Q: What does r²SCAN+U give for NiTcO3 (nickel technetium oxide) (space group R32)?
A: The formation energy is -1.52 eV atom⁻¹.

As measured, CuTlS2 (I-42d) has a formation enthalpy of -98.61 kJ/mol (298 K, EMF with liquid electrolyte).
Task: estimate the r2SCAN result for chalcopyrite CuTlS2 (space group I-42d).
Answer: formation energy -0.32 eV atom⁻¹